Simulation summary

F2O9Pb2Ti4 (C2/m), ε_biax = +2% in the (010) plane
functional: DFT-r2SCAN
volume per atom: 12.8 Å^3/atom

FeMn3Ni12 (Im-3m)
functional: MACE-MPA-0 (machine-learned potential)
volume per atom: 11.4 Å^3/atom

Bi3InS6 (R3m), under an applied pressure of 1 GPa
functional: rev-vdW-DF2
volume per atom: 24.6 Å^3/atom

CuGeSe4Sn2 (Pm)
functional: rVV10
volume per atom: 26.1 Å^3/atom

GeNbRu (P-6m2)
functional: DFT-r2SCAN
volume per atom: 15.4 Å^3/atom

BAl6P2As5 (Imm2)
functional: DFT-r2SCAN
volume per atom: 20.8 Å^3/atom

Pt2S4Te2V (C2/m)
functional: rev-vdW-DF2
volume per atom: 21.5 Å^3/atom

RbTe (P-62m), under an applied pressure of 0.5 GPa
functional: DFT-HSE06
volume per atom: 46.6 Å^3/atom

As7B6Sc (R3)
functional: DFT-HSE06
volume per atom: 15.3 Å^3/atom

BGa2N4Sc (R3m)
functional: PET-MAD-S 1.6 (machine-learned potential)
volume per atom: 10.8 Å^3/atom

HfRh (P4/mmm)
functional: TM
volume per atom: 17.0 Å^3/atom
measured: HfRh (Pm-3m): volume 16.80 Å³/atom (diffraction)

NbMo6 (R-3m), -1.2% biaxial strain in the (0001) plane
functional: MACE-MPA-0 (machine-learned potential)
volume per atom: 15.9 Å^3/atom